Calculated properties

At the MACE-MPA-0 (machine-learned potential) level, a neutral Pb vacancy in CsPbBr3 (I4/mcm) (30-atom cell, from the pure elements) shows an E_f of 3.05 eV.
According to PBEsol, the (11-20) surface of PbSi7 (#160) (3.9 Å thin film) has a mean density of states in a window of roughly ±0.2 eV centred on EF of 0.332 states/eV per atom.
Measurements on TiSi2 (Fddd) find a volume of 14.14 Å³/atom (diffraction). According to PET-MAD-S 1.6 (machine-learned potential), C49 titanium disilicide has a volume per atom of 14.1 Å^3/atom.
According to HSE03, CaSn3S4 (#221) has a theoretical band gap Eg of 0.00 eV.
According to PBE, an In substitutional on Sn (In_{Sn}) (site 2 of 2) in ordered Sn0.2Si0.3Ge0.5 (#8) (1 in every 6 substituted) (remark: doubtful) has a ΔE_sub of 0.27 eV.
According to revTPSS, N substituting for O (site 1 of 5) in TaNbO5 (Pmc21) (10% N) has a total magnetic moment per cell of 1 μB and a maximum site-projected spin moment of 0.541 μB.
At the SevenNet-0 (machine-learned potential) level, a P substitutional on Te (P_{Te}) in palladium ditelluride (#205) (1 in every 16 substituted) (remark: doubtful: it includes the strain energy of another functional's geometry) shows a ΔE_sub of 0.31 eV.
At the LDA+SOC level, LaRhGe3 (#107) shows a mean density of states in a window of roughly ±0.2 eV centred on EF of 0.336 states/eV per atom.
According to PBEsol, a (110)-oriented film of InZrCN (slab thickness of about 9 Å, indexed in the ordered cell, In atoms nearest the surface replaced with Ga) has a theoretical band gap Eg of 0.00 eV.
In experiments on CuAl0.5Ga0.5O2 (alloy, R-3m), the band gap is 2.84 eV (optical absorption). According to HSE06, ordered CuAl0.5Ga0.5O2 (#164) has a theoretical widest band gap in the vicinity of the Fermi level of 2.668 eV and a theoretical HOMO-LUMO gap of 2.668 eV.
At the r2SCAN+D3(BJ) level, the (110) surface of Li2ClF (#123) (7.1 Å thin film) shows a CBM depth below vacuum of 0.69 eV.
At the PBE level, a (110)-oriented film of ruthenium aluminide (≈12 Å thick, Al → Mg substitution at the outermost Al sites) shows a theoretical band gap Eg of 0.00 eV.
At the PBE+D3 level, a two-dimensional crystal of β-gallium telluride (1L nanosheet) shows a CBM depth below vacuum of 3.80 eV.
According to PBE, a N substitutional on C (N_{C}) (next to 4 Ti and 2 W) in Ti3WC2 (#46) (1 in every 8 substituted) has a mean density of states in a window of roughly ±0.4 eV centred on EF of 0.664 states/eV per atom.
According to r2SCAN, Lu substituting for La in La2BiO2 (I4/mmm) (10% Lu) has a unit-cell parameter a of 4.047 Å, a c of 14.13 Å, an average distance from the dopant site to its 4 nearest neighbors of 2.201 Å and a relative change in volume per atom of -1.956 %.
According to PBE, the (11-20) surface of Al4C2Si (R-3m) (3.6 Å film) has an ionisation energy of 4.45 eV.